At the r2SCAN level, NaCl-type BaS shows a VRH Poisson's ratio of 0.252, a longitudinal sound velocity vl (polycrystalline) of 4.346 km/s, a transverse acoustic velocity vT in polycrystalline form of 2.501 km/s and an elastic-constant Debye temperature TD of 256.7 K. At the PBEsol level, rock-salt GaN shows a VRH Poisson's ratio of 0.229, a longitudinal sound velocity vl (polycrystalline) of 7.688 km/s, a transverse acoustic velocity vT in polycrystalline form of 4.560 km/s and an elastic-constant Debye temperature TD of 712.1 K. When GaN (P63mc) is measured, the Poisson's ratio is 0.18 (single crystal, 298 K), the longitudinal speed of sound is 7.799 km/s (single crystal, average of measured single-crystal elastic constants), the transverse speed of sound is 4.444 km/s (single crystal, average of measured single-crystal elastic constants) and the Debye temperature is 608 K. According to PBEsol, rock-salt PbSe (Fm-3m) has a VRH Poisson's ratio of 0.263, a longitudinal sound velocity vl (polycrystalline) of 3.357 km/s, a transverse acoustic velocity vT in polycrystalline form of 1.905 km/s and an elastic-constant Debye temperature TD of 206.9 K. As measured, it has a Poisson's ratio of 0.291 (isotropic average of measured elastic constants), a longitudinal speed of sound of 3200 m/s, or 3.2 km/s (300 K, ultrasonic pulse-echo), a transverse speed of sound of 1750 m/s (300 K, ultrasonic pulse-echo) and a Debye temperature of 138 K (200 K, calorimetric). According to PBE, spinel Co2AlO4 has a VRH Poisson's ratio of 0.329, a longitudinal sound velocity vl (polycrystalline) of 7.717 km/s, a transverse acoustic velocity vT in polycrystalline form of 3.897 km/s and an elastic-constant Debye temperature TD of 603.1 K. At the r2SCAN level, zinc-blende InP (F-43m) shows a VRH Poisson's ratio of 0.280, a Vickers hardness (empirical model) of 5.260 GPa, a longitudinal sound velocity vl (polycrystalline) of 4.921 km/s, a transverse acoustic velocity vT in polycrystalline form of 2.722 km/s and an elastic-constant Debye temperature TD of 305.8 K. When it is measured, the Poisson's ratio is 0.37 (zincblende, single crystal, 300 K, stress and strain within (111) plane, derived from measured elastic constants, ultrasound velocity), the microindentation hardness is 4.1 GPa, the longitudinal speed of sound is 5.13 km/s (zincblende, 300 K), the transverse speed of sound is 3.1 km/s (zincblende, 300 K) and the Debye temperature is 321 K. According to WC, ZnCd3Se4 (P-43m) has a VRH Poisson's ratio of 0.363, a longitudinal sound velocity vl (polycrystalline) of 3.845 km/s, a transverse acoustic velocity vT in polycrystalline form of 1.784 km/s and an elastic-constant Debye temperature TD of 199.6 K. At the r2SCAN level, skutterudite IrAs3 shows a VRH Poisson's ratio of 0.223, a longitudinal sound velocity vl (polycrystalline) of 5.519 km/s, a transverse acoustic velocity vT in polycrystalline form of 3.294 km/s and an elastic-constant Debye temperature TD of 404.7 K. According to MACE-MPA-0 (machine-learned potential), cubic perovskite BaZrO3 (started as P4mm) has a VRH Poisson's ratio of 0.260, a longitudinal sound velocity vl (polycrystalline) of 6.654 km/s, a transverse acoustic velocity vT in polycrystalline form of 3.789 km/s and an elastic-constant Debye temperature TD of 503.7 K. Experimentally, BaZrO3 (Pm-3m) has a Poisson's ratio of 0.31 and a Debye temperature of 544 K (from elastic constants, ultrasonic pulse echo). According to PBE, cubic Li6NiCl8 (Fm-3m) has a VRH Poisson's ratio of 0.252, a longitudinal sound velocity vl (polycrystalline) of 4.742 km/s, a transverse acoustic velocity vT in polycrystalline form of 2.731 km/s and an elastic-constant Debye temperature TD of 344.1 K. At the optB88-vdW level, cubic SrSnO3 (Pm-3m) shows a VRH Poisson's ratio of 0.226, a longitudinal sound velocity vl (polycrystalline) of 6.515 km/s, a transverse acoustic velocity vT in polycrystalline form of 3.877 km/s and an elastic-constant Debye temperature TD of 530.3 K. At the r2SCAN+rVV10 level, PdSe2 (Pa-3) (started as Pbca) shows a VRH Poisson's ratio of 0.411, a longitudinal sound velocity vl (polycrystalline) of 4.086 km/s, a transverse acoustic velocity vT in polycrystalline form of 1.592 km/s and an elastic-constant Debye temperature TD of 198.2 K. At the PBEsol level, cubic perovskite NaMgF3 shows a VRH Poisson's ratio of 0.251, a longitudinal sound velocity vl (polycrystalline) of 6.813 km/s, a transverse acoustic velocity vT in polycrystalline form of 3.930 km/s and an elastic-constant Debye temperature TD of 568.0 K. At the PBEsol level, rock-salt PbS shows a VRH Poisson's ratio of 0.268, a longitudinal sound velocity vl (polycrystalline) of 3.678 km/s, a transverse acoustic velocity vT in polycrystalline form of 2.072 km/s and an elastic-constant Debye temperature TD of 232.5 K. In the lab, it shows a Poisson's ratio of 0.28 (galena, isotropic mean value for mineral), a longitudinal speed of sound of 3.77 km/s (galena), a transverse speed of sound of 2.05 km/s (from the shear modulus and density) and a Debye temperature of 227 K (cubic, single crystal). At the PBE level, cubic TlCaCl3 (Pm-3m) (on the lattice of CsCaCl3) shows a VRH Poisson's ratio of 0.274, a longitudinal sound velocity vl (polycrystalline) of 3.146 km/s, a transverse acoustic velocity vT in polycrystalline form of 1.754 km/s and an elastic-constant Debye temperature TD of 181.5 K. At the r2SCAN+rVV10 level, diamond-cubic Ge (Fd-3m) shows a VRH Poisson's ratio of 0.207, a Vickers hardness (empirical model) of 8.285 GPa, a longitudinal sound velocity vl (polycrystalline) of 5.294 km/s, a transverse acoustic velocity vT in polycrystalline form of 3.217 km/s and an elastic-constant Debye temperature TD of 373.5 K. Experimentally, it has a Poisson's ratio of 0.207 (isotropic average of measured elastic constants), a Knoop hardness of 800 kgf/mm² (diamond, 298 K), a longitudinal speed of sound of 5.5 km/s (single crystal), a transverse speed of sound of 3.2 km/s (cubic) and a Debye temperature of 360 K (diamond, mean value). At the PBEsol level, cubic Ba2ZrHfO6 (Fm-3m) shows a VRH Poisson's ratio of 0.244, a longitudinal sound velocity vl (polycrystalline) of 6.474 km/s, a transverse acoustic velocity vT in polycrystalline form of 3.769 km/s and an elastic-constant Debye temperature TD of 510.2 K. According to PBEsol, rock-salt TlBr has a VRH Poisson's ratio of 0.344, a longitudinal sound velocity vl (polycrystalline) of 2.149 km/s, a transverse acoustic velocity vT in polycrystalline form of 1.048 km/s and an elastic-constant Debye temperature TD of 107.0 K. Experimentally, TlBr (CsCl type, Pm-3m) has a longitudinal speed of sound of 2.142 km/s (single crystal, 298 K, Hill average of single-crystal constants, ultrasonic pulse) and a transverse speed of sound of 1.096 km/s (single crystal, 298 K, Hill average of single-crystal constants, ultrasonic pulse). Experimentally, TlBr (Pm-3m) has a Poisson's ratio of 0.32. Experimentally, TlBr (cubic, Pm-3m) has a Debye temperature of 116 K (single crystal). According to optB88-vdW, cubic TiPdSn (F-43m) (on the lattice of HfPdSn) has a VRH Poisson's ratio of 0.302, a longitudinal sound velocity vl (polycrystalline) of 4.325 km/s, a transverse acoustic velocity vT in polycrystalline form of 2.304 km/s and an elastic-constant Debye temperature TD of 274.7 K. At the GFN1-xTB (tight binding) level, cubic GeSi7 (P-43m) shows a VRH Poisson's ratio of 0.270, a Vickers hardness (empirical model) of 6.724 GPa, a longitudinal sound velocity vl (polycrystalline) of 7.508 km/s, a transverse acoustic velocity vT in polycrystalline form of 4.214 km/s and an elastic-constant Debye temperature TD of 496.1 K. According to vdW-DF-cx+U, cubic HfO2 has a VRH Poisson's ratio of 0.307, a longitudinal sound velocity vl (polycrystalline) of 6.244 km/s, a transverse acoustic velocity vT in polycrystalline form of 3.294 km/s and an elastic-constant Debye temperature TD of 498.7 K. When HfO2 (P21/c) is measured, the Debye temperature is 484 K (polycrystal, from elastic constants, from sonic-resonance elastic moduli). When HfO2 (phase not stated) is measured, the Poisson's ratio is 0.25 (bulk value). According to PBEsol, cubic CsPbBr3 has a VRH Poisson's ratio of 0.323, a longitudinal sound velocity vl (polycrystalline) of 2.656 km/s, a transverse acoustic velocity vT in polycrystalline form of 1.357 km/s and an elastic-constant Debye temperature TD of 131.6 K. At the PBE level, C15 CaNi2 (Fd-3m) shows a VRH Poisson's ratio of 0.298, a longitudinal sound velocity vl (polycrystalline) of 5.138 km/s, a transverse acoustic velocity vT in polycrystalline form of 2.754 km/s and an elastic-constant Debye temperature TD of 366.7 K. According to LDA, Si has a VRH Poisson's ratio of 0.234, a Vickers hardness (empirical model) of 9.445 GPa, a longitudinal sound velocity vl (polycrystalline) of 8.732 km/s, a transverse acoustic velocity vT in polycrystalline form of 5.147 km/s and an elastic-constant Debye temperature TD of 628.2 K. As measured, it has a Poisson's ratio of 0.28 (cubic), a microindentation hardness of 1100 kgf/mm² (293 K, as cast), a longitudinal speed of sound of 8430 m/s, a transverse speed of sound of 5.34 km/s and a Debye temperature of 645 K (single crystal, 280 K). At the PBEsol level, cubic Tl2AgTiF6 (Fm-3m) shows a VRH Poisson's ratio of 0.443. According to PBEsol, rock-salt SrTe (Fm-3m) has a VRH Poisson's ratio of 0.246, a longitudinal sound velocity vl (polycrystalline) of 3.618 km/s, a transverse acoustic velocity vT in polycrystalline form of 2.099 km/s and an elastic-constant Debye temperature TD of 209.7 K. According to PBEsol, rock-salt PaN has a VRH Poisson's ratio of 0.325, a longitudinal sound velocity vl (polycrystalline) of 5.168 km/s, a transverse acoustic velocity vT in polycrystalline form of 2.631 km/s and an elastic-constant Debye temperature TD of 357.9 K. At the PBE level, α-Sn shows a VRH Poisson's ratio of 0.260, a Vickers hardness (empirical model) of 3.101 GPa, a longitudinal sound velocity vl (polycrystalline) of 3.435 km/s, a transverse acoustic velocity vT in polycrystalline form of 1.958 km/s and an elastic-constant Debye temperature TD of 194.8 K. As measured, it has a Debye temperature of 210 K (gray, calorimetric, low-temperature limit). As measured, Sn (I41/amd) has a Poisson's ratio of 0.33 (293 K, annealed), a Vickers hardness of 0.05 GPa, a longitudinal speed of sound of 3.32 km/s (293 K, isotropic solid) and a transverse speed of sound of 1.67 km/s (298 K). According to PBEsol, NbFeSb half-Heusler has a VRH Poisson's ratio of 0.293, a longitudinal sound velocity vl (polycrystalline) of 5.856 km/s, a transverse acoustic velocity vT in polycrystalline form of 3.170 km/s and an elastic-constant Debye temperature TD of 409.6 K. In the lab, it shows a Debye temperature of 375 K (polycrystal, calorimetric, C/T vs T² fit below 11 K). According to PBEsol, C15 ThIr2 has a VRH Poisson's ratio of 0.330, a longitudinal sound velocity vl (polycrystalline) of 4.286 km/s, a transverse acoustic velocity vT in polycrystalline form of 2.161 km/s and an elastic-constant Debye temperature TD of 273.2 K. In the lab, it shows a Debye temperature of 230 K (calorimetric, T³ term of the low-temperature heat capacity). According to PBEsol, L12 TiNi3 has a VRH Poisson's ratio of 0.286, a longitudinal sound velocity vl (polycrystalline) of 6.566 km/s, a transverse acoustic velocity vT in polycrystalline form of 3.597 km/s and an elastic-constant Debye temperature TD of 532.8 K. According to PBEsol, cubic W3Al (Pm-3n) (on the lattice of V3Al) has a VRH Poisson's ratio of 0.290, a longitudinal sound velocity vl (polycrystalline) of 6.334 km/s, a transverse acoustic velocity vT in polycrystalline form of 3.445 km/s and an elastic-constant Debye temperature TD of 481.6 K. According to PBE, C15 ZrZn2 (Fd-3m) has a VRH Poisson's ratio of 0.283, a longitudinal sound velocity vl (polycrystalline) of 4.899 km/s, a transverse acoustic velocity vT in polycrystalline form of 2.697 km/s and an elastic-constant Debye temperature TD of 348.7 K. In experiments on it, the Debye temperature is 327 K (cubic Laves, MgCu2 type, calorimetric, low-temperature heat capacity).